## W2STe3 [Pm]
r²SCAN+D3(BJ) results
cell parameter a: 6.138 angstrom
b-axis length: 3.407 angstrom
unit cell dimension c: 14.21 angstrom
calculated density: 8.767 g/cc
mean NN distance: 2.608 angstrom
∠(a, c) of the conventional cell: 94.06 °

## Mg3Pb4S3Se4 [No. 160]
HSE06 hybrid DFT results
cell parameter a: 4.053 angstrom
unit cell dimension c: 71.41 angstrom

## Sr5InGa5 [No. 187]
r2SCAN meta-GGA results
cell parameter a: 5.820 angstrom
unit cell dimension c: 10.52 angstrom

## NpAl2 [No. 227], tantalum replacing neptunium, sublattice concentration 1/8
DFT (PBEsol) results
cell parameter a: 7.585 angstrom
average bond length at the dopant site (16 nearest neighbors): 3.153 angstrom
relative variation of the volume per atom: -2.287 %

## HgSbTeI [Cm]
r2SCAN meta-GGA results
cell parameter a: 12.24 angstrom
b-axis length: 4.285 angstrom
unit cell dimension c: 5.611 angstrom

## PdAu2 [No. 166]
r2SCAN meta-GGA results
cell parameter a: 2.873 angstrom
unit cell dimension c: 41.90 angstrom
calculated density: 16.64 g/cc
mean NN distance: 2.820 angstrom
smallest interatomic separation: 2.814 angstrom

## Rb2VMnF6 [No. 225], zirconium replacing vanadium, sublattice concentration 1/4
r2SCAN meta-GGA results
cell parameter a: 8.476 angstrom
relative variation of the volume per atom: 2.720 %

## SrLaGa2 [No. 2], germanium replacing gallium (8-fold site), sublattice concentration 1/16
r2SCAN meta-GGA results
cell parameter a: 4.336 angstrom
b-axis length: 6.348 angstrom
unit cell dimension c: 9.115 angstrom
average bond length at the dopant site (2 nearest neighbors): 2.657 angstrom
relative variation of the volume per atom: -0.229 %

## Ba4GeP [Fddd], Si substituting for Ge, 1 in 4
DFT (PBEsol) results
cell parameter a: 10.89 angstrom
b-axis length: 10.91 angstrom
unit cell dimension c: 15.42 angstrom
average bond length at the dopant site (8 nearest neighbors): 3.354 angstrom
relative variation of the volume per atom: -0.192 %

## Ru20CuRh11Pt8 [No. 156]
r2SCAN meta-GGA results
cell parameter a: 5.436 angstrom
unit cell dimension c: 21.76 angstrom

## Sr3Bi2S4Te2 [R-3m], Ba substituting for Sr (site 2 of 2), 1 in 9
r²SCAN+D3(BJ) results
cell parameter a: 4.276 angstrom
unit cell dimension c: 61.98 angstrom
average bond length at the dopant site (6 nearest neighbors): 3.105 angstrom
relative variation of the volume per atom: 1.063 %

## BaCaGe [No. 62], magnesium replacing calcium, sublattice concentration 1/8
r2SCAN meta-GGA results
cell parameter a: 8.543 angstrom
b-axis length: 5.048 angstrom
unit cell dimension c: 9.119 angstrom
average bond length at the dopant site (4 nearest neighbors): 3.033 angstrom
relative variation of the volume per atom: -1.685 %

## HfZr2Ti4N7 [No. 160], boron replacing nitrogen (site 7 of 7), dopant: B, 14.3%
r2SCAN meta-GGA results
cell parameter a: 3.135 angstrom
unit cell dimension c: 53.50 angstrom
average bond length at the dopant site (6 nearest neighbors): 2.257 angstrom
relative variation of the volume per atom: 2.754 %

## ordered VPtS1.5Se2.5 [No. 1], antimony replacing vanadium (next to 3 S and 3 Se), sublattice concentration 1/4
r²SCAN+rVV10 results
cell parameter a: 3.605 angstrom
b-axis length: 6.048 angstrom
unit cell dimension c: 12.19 angstrom
average bond length at the dopant site (6 nearest neighbors): 2.566 angstrom
relative variation of the volume per atom: 5.172 %

## FeSi2 [Cmce], Hf substituting for Fe (site 2 of 2), 1 in 16
HSE06 hybrid DFT results
cell parameter a: 9.932 angstrom
b-axis length: 7.719 angstrom
unit cell dimension c: 7.735 angstrom
average bond length at the dopant site (8 nearest neighbors): 2.606 angstrom
relative variation of the volume per atom: 2.554 %

## KLiBr2 [Cmcm]
DFT (PBEsol) results
cell parameter a: 4.252 angstrom
b-axis length: 14.48 angstrom
unit cell dimension c: 7.495 angstrom

## Mn6CN2 [No. 162]
r2SCAN meta-GGA results
cell parameter a: 4.882 angstrom
unit cell dimension c: 4.391 angstrom

## Si7C5 [Pm]
r2SCAN meta-GGA results
cell parameter a: 5.219 angstrom
b-axis length: 2.951 angstrom
unit cell dimension c: 9.158 angstrom

## SbSeCl, iodine replacing chlorine in a sheet, sublattice concentration 1/12
r2SCAN meta-GGA results
cell parameter a: 4.018 angstrom
vertical height h between the lowest and highest atoms: 3.754 angstrom
average bond length at the dopant site (3 nearest neighbors): 3.195 angstrom
change in the in-plane area per atom: 0.583 %

## BaCrNiAs2 [I-4m2]
r2SCAN meta-GGA results
remark: doubtful
cell parameter a: 3.994 angstrom
unit cell dimension c: 13.22 angstrom

## Sr3SiO [Pnma]
r2SCAN meta-GGA results
cell parameter a: 7.143 angstrom
b-axis length: 10.09 angstrom
unit cell dimension c: 7.122 angstrom
experiment: a = 7.117 Å (structure determination, on the paper's own axes)

## NaBa2Ta3O9 [P-3m1]
r2SCAN meta-GGA results
cell parameter a: 5.723 angstrom
unit cell dimension c: 7.011 angstrom

## Ca5Sn2Sb [No. 69], zinc replacing tin, sublattice concentration 1/8
r2SCAN meta-GGA results
cell parameter a: 11.55 angstrom
b-axis length: 11.53 angstrom
unit cell dimension c: 14.92 angstrom
average bond length at the dopant site (9 nearest neighbors): 3.150 angstrom
relative variation of the volume per atom: -0.704 %

## ZnGa4As4S [R3m]
HSE06 hybrid DFT results
cell parameter a: 3.992 angstrom
unit cell dimension c: 48.78 angstrom
calculated density: 5.003 g/cc
mean NN distance: 2.416 angstrom
smallest interatomic separation: 2.322 angstrom